PBEsol, at 300 K with vibrations, on the crystal relaxed again in that run on jacobsite (manganese ferrite) finished: volume = 10.3 Å³ per atom [experiment: volume 10.96 Å³/atom (diffraction)]
vdW-DF3-opt2 run on rock-salt LaS (Fm-3m) finished: isotropic shear modulus = 41.6 GPa, isotropic Young's modulus = 108 GPa, isotropic Poisson's ratio = 0.293, elastic constant C11 = 215 GPa, elastic constant C12 = 23.1 GPa, elastic constant C13 = 23.1 GPa
optB88-vdW run on ErSi2 (P6/mmm) finished: lattice constant a = 4.102 Å, lattice constant c = 3.876 Å [experiment: a = 3.79, c = 4.085 Å (AlB2 type)]
LDA run on pentatitanium trisilicide (P6₃/mcm) finished: volume = 14.7 Å³ per atom [experiment: volume 15.57 Å³/atom (diffraction)]